Calculated properties

ScNa3Br6 (P2_1/c, #14) | r2SCAN meta-GGA | volume: 28 Å3/atom [experimental value: ScNa3Br6 (P-31c): volume = 29.78 Å³/atom (diffraction)]
VLi5Si2O9 (P1, #1) | r2SCAN meta-GGA | volume: 11 Å3/atom
tetrachloroplumbane (C2/c, #15) | r2SCAN+rVV10 | volume: 29 Å3/atom [experimental value: volume = 30.40 Å³/atom (150 K, diffraction)]
Ga3Ca (Cmcm, #63) | r2SCAN+rVV10 | volume: 20 Å3/atom
ordered NaCd0.75Zn0.25F3 (R3, #146) | r2SCAN meta-GGA | volume: 14 Å3/atom
NbZr (P4/nmm, #129) | r2SCAN meta-GGA | volume: 21 Å3/atom
WNSCl (C2, #5) | r2SCAN+rVV10 | volume: 19 Å3/atom
AgNO3·H2O (C2, #5) | r2SCAN+D4 | volume: 11 Å3/atom
ScAgZnAsP (P3m1) | DFT (PBE) | volume: 19 Å3/atom
HoAg2Ga (Fm-3m) | r2SCAN meta-GGA | volume: 19 Å3/atom
GaZnLi2 (R-3m, #166) | r2SCAN+rVV10 | volume: 14 Å3/atom
NiY (Cmcm, #63) | DFT (PBE) | volume: 20 Å3/atom [experimental value: NiY (Pnma): volume = 20.34 Å³/atom (diffraction)]
Pb3Sr5TeBr14 (Imm2, #44) | HSE06+D3 | volume: 30 Å3/atom
BAsO4 (P-43n) | r2SCAN meta-GGA | volume: 14 Å3/atom [experimental value: BAsO4 (P3121): volume = 10.25 Å³/atom (diffraction)]
W2BaK2O8 (R-3m, #166) | r2SCAN meta-GGA | volume: 17 Å3/atom
HoCsS2 (P6_3/mmc, #194) | r2SCAN+rVV10 | volume: 28 Å3/atom
rock-salt ZnO (Fm-3m) | DFT (PBEsol) | volume: 10 Å3/atom [experimental value: ZnO (P63mc): volume = 11.90 Å³/atom (293 K, diffraction)]
TiO5C2 (Imm2, #44) | r2SCAN+rVV10 | volume: 13 Å3/atom
Al2OsTc (P4/mmm, #123) | DFT (PBEsol) | volume: 14 Å3/atom
nickel antimonide sulfide (P2_13, #198) | r2SCAN+rVV10 | volume: 17 Å3/atom [experimental value: volume = 17.41 Å³/atom (diffraction)]
Tl2Ba (P6_3/mmc, #194) | r2SCAN meta-GGA | volume: 35 Å3/atom
RhLaC2 (Amm2, #38) | r2SCAN meta-GGA | volume: 15 Å3/atom
cubic columbium carbide | r2SCAN meta-GGA | volume: 11 Å3/atom [experimental value: volume = 11.16 Å³/atom (diffraction)]
Cd3AgLuSe5 (P3m1, #156) | r2SCAN+rVV10 | volume: 27 Å3/atom